Calculated properties

hexagonal UPt3, spin-restricted
functional: r2SCAN meta-GGA
bulk modulus: 222 GPa
measured: UPt3 (hexagonal, P63/mmc): bulk modulus = 208 GPa (adiabatic, approximate)

Zn4CoO5 (#156)
functional: r²SCAN+U
bulk modulus: 149 GPa

Mg6SiO8 (#225)
functional: r²SCAN+rVV10
bulk modulus: 161 GPa

SrN2 (#139)
functional: r2SCAN meta-GGA
bulk modulus: 75 GPa
measured: bulk modulus = 78 GPa (298 K, synchrotron powder XRD in a diamond-anvil cell)

AgCrSe2 (#160)
functional: r2SCAN meta-GGA
bulk modulus: 71 GPa
measured: bulk modulus = 57.8 GPa (roughly, at room temperature, from ultrasonic speeds of sound)

MnPt5 (#65)
functional: r2SCAN meta-GGA
bulk modulus: 239 GPa

Co8N (#225)
functional: r2SCAN meta-GGA
bulk modulus: 221 GPa

SiPN3 (#4)
functional: r2SCAN meta-GGA
bulk modulus: 147 GPa

LiAuS (#70)
functional: r2SCAN meta-GGA
bulk modulus: 43 GPa

Ti5Fe4Sb4 (#160)
functional: r2SCAN meta-GGA
bulk modulus: 105 GPa

PtBe4Al (#216)
functional: r2SCAN meta-GGA
bulk modulus: 166 GPa

Y12MgCo5 (#71)
functional: r2SCAN meta-GGA
bulk modulus: 51 GPa